Compound; Space group; System; Functional; Result; measured
Heusler TiNi2Ga; Fm-3m; -; PET-OMAD-S (machine-learned potential); bulk modulus 169 GPa; -
Sn2NiAg; P-3m1, trigonal; -; MACE-MPA-0 (machine-learned potential); V/N 20.6 A^3/atom; -
half-Heusler BiCoZr; -; -; DFT (PBEsol); "a-axis lattice constant 6.140 Å; theoretical density 10.30 g/cm³; average nearest-neighbor distance ⟨dNN⟩ 2.659 Å"; a = 6.174 Å (polycrystal, X-ray diffraction)
ZrNb2C3; P-3m1, trigonal; -; DFT (r2SCAN); bulk resistivity × MFP, c direction 12.80 10⁻¹⁶ Ω m²; -
B2 ScRu; Pm-3m; -0.5% biaxial strain in the (001) plane; DFT (LDA); V/N 15.4 A^3/atom; unstrained ScRu (Pm-3m): volume 16.43 Å³/atom (diffraction)
Ga2SeS; R3m, rhombohedral; -; HSE06@PBE; calculated band gap 1.90 eV; -
NiAs-type TiAs; P63/mmc; -; PET-OMAD-S (machine-learned potential); "elastic stiffness constant C44 126.6 GPa; Voigt-Reuss-Hill Poisson ratio ν_VRH 0.297; speed of sound (longitudinal, polycrystalline) 5.643 km s⁻¹; isotropic aggregate VS 3.033 km s⁻¹; θD from the mean sound velocity 391.7 K"; -
B2 AlRu; -; -; DFT (PBEsol); "elastic stiffness constant C44 138.0 GPa; Voigt-Reuss-Hill Poisson ratio ν_VRH 0.275; speed of sound (longitudinal, polycrystalline) 6.828 km s⁻¹; isotropic aggregate VS 3.805 km s⁻¹; θD from the mean sound velocity 534.1 K"; Poisson's ratio 0.28 (polycrystal, experimental column of Table 8)
InPd2Au; P-3m1, trigonal; -; PET-MAD-S 1.6 (machine-learned potential); V/N 17.3 A^3/atom; -
w-AlN; -; -0.5% biaxial strain parallel to (0001); DFT (PBEsol); perpendicular strain ε⊥ along the (0001) normal 0.298 %; -
Al3Ru2; I4/mmm, tetragonal; -; PET-OMat-S (machine-learned potential); enthalpy of formation -0.68 eV atom⁻¹; -
In2NP; P3m1, trigonal; -; PET-OMAD-S (machine-learned potential); enthalpy of formation 0.06 eV atom⁻¹; -
Sn3Si5; P-4m2; on the lattice of Ge3Si5; DFT (r2SCAN); density of electronic states g(E) within roughly 0.2 eV on either side of the Fermi level 0.023 states/eV per atom; -
MoBeO4; F-43m, cubic; -; DFT (r2SCAN); calculated Eg^dir 4.620 eV; -
3C-SiC; -; -2.4% axial strain along [110] at fixed cross-section; DFT (PBEsol); "hole effective mass (harmonic mean over directions) 0.510 m_e; E_strain 10.11 meV per atom; axial stress under uniaxial loading (tensile positive) -13.01 GPa"; unstrained SiC (3C, F-43m): hole mass 0.45 m_e
IrCdSi3; I4mm, tetragonal; -; PET-MAD-S 1.6 (machine-learned potential); lowest optical-branch frequency at the BZ center (negative for an imaginary mode) 106.2 cm⁻¹; -